First-principles data

Crystal	Space group	Case	lab value	Theory	Remark	Cell volume per atom [Å³/atom]
monoclinic PdRuCo2	P21/m, monoclinic	-	-	r2SCAN	doubtful	13
Ni3B2	Immm	+1% uniaxial strain along [001]	-	PBEsol	-	8
orthorhombic PdHfSi	Pnma, orthorhombic	-	volume = 16.05 Å³/atom (diffraction)	r2SCAN	-	16
orthorhombic PbZnCu2Te4	Aem2, orthorhombic	-	-	PBEsol	-	29
monoclinic niobia	C2/m, monoclinic	-	Nb2O5 (C2/c): volume = 11.91 Å³/atom (diffraction)	r2SCAN	-	17
fluorite-type gold dialuminide	-	-2% uniaxial strain parallel to [110]	unstrained AuAl2 (Fm-3m): volume = 18.00 Å³/atom (diffraction)	MACE-MPA-0 (machine-learned potential)	-	18
Cd3Zn2STe4	R3m	-	-	PBEsol	-	30
tetragonal Pt3Fe	I4/mmm, tetragonal	biaxial ε_∥ = +0.75%, (001) plane	unstrained Pt3Fe (Pm-3m): volume = 14.42 Å³/atom (diffraction)	PET-OMat-S (machine-learned potential)	-	15
monoclinic AsSe2	C2, monoclinic	-	-	rev-vdW-DF2	doubtful: it relaxed to a cell whose proportions differ from the given one's by over 8%	25
cubic RhV4Nb	F-43m, cubic	+3% uniaxial strain parallel to [001]	-	LDA	-	14
orthorhombic LiO2Br	Cmcm, orthorhombic	-	-	MACE-MPA-0+D3(BJ) (machine-learned potential)	-	15
rhombohedral SbGaN2	R-3m, rhombohedral	-	-	SevenNet-0 (machine-learned potential)	-	12
monoclinic In6AuNi2Pd	Pm, monoclinic	-	-	PBEsol	-	19
monoclinic ZnNiY2	P21/m, monoclinic	-0.8% uniaxial strain parallel to [001]	-	PBEsol	-	21
tetragonal BiAu5Ba2Sb2	P-4m2, tetragonal	-	-	PBEsol	-	27
La2IrIn8	P4/mmm	-	volume = 24.79 Å³/atom (293 K, diffraction)	PET-MAD-S 1.6 (machine-learned potential)	-	25